[SOGGA11] Ag₇Ni₂ (space group I4/mmm), I4/mmm symmetry prior to optimization: ΔH_f = 0.10 eV atom⁻¹
[WC] N₆TaW₄Zr (space group P6̄m2): D(E) averaged from about 0.4 eV below to about 0.4 eV above E_F = 0.410 states/eV per atom
[PBEsol] Ga₆IrSeTe (space group P6̄): relative energy vs. P6̄2c ordering = 3.777 meV atom⁻¹
[LDA] Nb2TaMo (space group Fm-3m): D(E) averaged from about 0.2 eV below to about 0.2 eV above E_F = 1.018 states/eV per atom, average Fermi velocity = 6.214 10⁵ m/s
[AM05] Co₂Nb (space group P6₃/mmc), ε_[0001] = -1.5%, uniaxial: D(E) averaged from about 0.4 eV below to about 0.4 eV above E_F = 1.441 states/eV per atom, spin polarization near E_F = -6.50 %, largest local magnetic moment (spin contribution) = 0.687 Bohr magnetons
[PBEsol] Ti₂Zn₃Zr (space group P4/mmm): computed E_g = 0.00 eV
[r2SCAN] Hf3SiO (space group Cmcm), at 6 GPa: lattice constant a = 3.394 Å, b lattice parameter = 10.81 Å, lattice constant c = 8.290 Å, mass density = 12.66 g/cm³, mean nearest-neighbor separation = 2.320 Å, minimum first-shell coordination distance d_min of Si = 2.628 Å
[PBEsol] CoInMn₂ (space group F4̄3m) (remark: doubtful): magnetic moment per atom = 0.49 Bohr magnetons per atom; vs lab value: saturation moment per atom = 0.475 μB (polycrystal, 5 K, SQUID)